Sn$_{2}$SiGe$_{3}$ (space group Imm2, no. 44) by RPBE => theoretical band-gap energy 0.00 eV
CaMg$_{2}$Sb$_{2}$ (space group P$\bar{3}$m1, no. 164), biaxial ε$_{∥}$ = +1.2%, (10$\bar{1}$0) plane by r2SCAN+SOC => theoretical band-gap energy 0.92 eV
Ni$_{2}$MgGe (space group Fm$\bar{3}$m, no. 225), at the lattice parameters of Ni$_{2}$MgSn by DFT (PBE) => magnetization M 0.00 μ_B/atom
Pt$_{6}$GaBi (space group P4/mmm, no. 123) by DFT (r2SCAN) => E$_{f}$ -0.24 eV atom⁻¹
Cs$_{2}$NaAuCl$_{6}$ (space group I4/mmm, no. 139), biaxial ε$_{∥}$ = -1.2%, (110) plane by DFT (PBE) => strain energy per atom 1.250 meV atom⁻¹, direction-averaged in-plane stress σ$_{ip}$ (positive for tension) -0.340 GPa
SnZnSe2, sheet, on the lattice of SnZnS2 by DFT (PBEsol) => theoretical lowest direct band-gap energy E$_{dir}$ 1.201 eV
Heusler Ni2MnSn (space group Fm-3m) by DFT (r2SCAN) => DOS near E$_{F}$ (about ±0.2 eV) 0.530 states/eV per atom, mean Fermi velocity ⟨v$_{F}$⟩ 5.582 10⁵ m/s, spin polarization ratio near the Fermi energy -24.57 %, maximum local spin moment 3.805 μB
Ca$_{2}$MnNiO$_{5}$ (space group Ima2, no. 46) by PBE+U => maximum local spin moment 3.140 μB
zinc-blende cadmium oxide by DFT (r2SCAN) => mean atomic volume 16.5 Å³ per atom [expt.: CdO (Fm-3m): volume 12.94 Å³/atom (diffraction)]
Al$_{2}$AsSb (space group R3m, no. 160) by PBE+D3(BJ) => E$_{f}$ -0.21 eV atom⁻¹
TaSb$_{2}$PO$_{10}$ (space group Amm2, no. 38) by PET-OMat-S (machine-learned potential) => mean atomic volume 15.1 Å³ per atom
MnCoF$_{4}$ (space group Cmm2, no. 35), uniaxially strained by +0.8% along [010] by DFT (PBE) => lattice parameter a 6.835 Å, lattice parameter b 6.890 Å, unit cell dimension c 3.263 Å, mass density 4.103 g/cm3, mean nearest-neighbor separation 2.065 Å, shortest Mn–X distance (X in the first shell) 2.118 Å
potassium hexahydridoplatinate (space group Fm$\bar{3}$m, no. 225) by DFT (PBE) (remark: doubtful) => hole effective mass (harmonic mean over directions) 2.371 m₀
FeRhPtAl (space group Pmmm), at 4.5 GPa by optB88-vdW => magnetization M 0.95 μ_B/atom
SrCaCu$_{2}$O$_{4}$ (space group P4/mmm, no. 123), biaxial ε$_{∥}$ = -0.5%, (001) plane by MACE-MPA-0 (machine-learned potential) => strain energy per atom 0.719 meV atom⁻¹, direction-averaged in-plane stress σ$_{ip}$ (positive for tension) -1.808 GPa
Zn$_{3}$Mg$_{3}$N$_{4}$ (space group P2/m, no. 10) by PET-OMat-S (machine-learned potential) => G$_{Hill}$ 42.05 GPa, Hill-averaged Young's modulus 110.9 GPa, ν$_{VRH}$ 0.318, aggregate compressional wave velocity V$_{P}$ 6.030 km/s, polycrystalline shear wave velocity 3.112 km/s, Debye temperature (elastic) 447.8 K